{"compound": "SnHfGe₂", "space_group": "R3m", "system": "As_Ge (next to 3 Hf and 1 Sn), 7.14% As", "method": "PBE", "cell length a [Å]": 4.345, "c-axis length [Å]": 21.60, "average bond length at the dopant site (4 nearest neighbors) [Å]": 2.684, "lattice volume change on a per-atom basis [%]": -0.250}
{"compound": "NaCl-type thallium iodide", "lab value": "TlI (phase not stated): density 7.3 g/cm³ (one of two forms listed, form not named)", "method": "PBE", "cell length a [Å]": 7.122, "volumetric mass density [g/cm³]": 6.091, "mean nearest-neighbor separation [Å]": 3.561, "minimum interatomic distance [Å]": 3.561}
{"compound": "InGa₃As₄", "space_group": "P3m1", "system": "Sb_As (site 7 of 8), 1 in 24", "method": "r2SCAN", "cell length a [Å]": 4.084, "c-axis length [Å]": 27.03, "average bond length at the dopant site (4 nearest neighbors) [Å]": 2.621, "lattice volume change on a per-atom basis [%]": 0.981}
{"compound": "B19 TiPt", "space_group": "Pmma", "lab value": "a = 4.55 Å (powder, X-ray diffraction, on the paper's own axes)", "method": "r2SCAN", "cell length a [Å]": 4.613, "b [Å]": 2.753, "c-axis length [Å]": 4.853}
{"compound": "TiTaGe₂Si₂", "space_group": "F222", "method": "r2SCAN", "cell length a [Å]": 4.900, "b [Å]": 8.505, "c-axis length [Å]": 8.680, "volumetric mass density [g/cm³]": 7.899, "mean nearest-neighbor separation [Å]": 2.573, "average distance d_avg from Ti to the 14 nearest atoms [Å]": 2.894}
{"compound": "SrBaNb₂O₆", "space_group": "P4/mmm", "system": "F_O (site 2 of 2), 16.7% F", "method": "LDA", "cell length a [Å]": 5.708, "c-axis length [Å]": 4.077, "average bond length at the dopant site (2 nearest neighbors) [Å]": 2.039, "lattice volume change on a per-atom basis [%]": 2.161}
{"compound": "TaNbW₂", "space_group": "P2/m", "system": "Zr_Ta, 12.5% Zr", "method": "PBEsol", "cell length a [Å]": 2.790, "b [Å]": 4.539, "c-axis length [Å]": 5.304, "average bond length at the dopant site (8 nearest neighbors) [Å]": 2.808, "lattice volume change on a per-atom basis [%]": 0.532}
{"compound": "Mo4SeTe7", "space_group": "P3m1", "system": "I substituting for Te (site 3 of 7), 1 in 21", "method": "r²SCAN+rVV10", "cell length a [Å]": 3.518, "c-axis length [Å]": 28.10, "average bond length at the dopant site (3 nearest neighbors) [Å]": 2.786, "lattice volume change on a per-atom basis [%]": 0.016}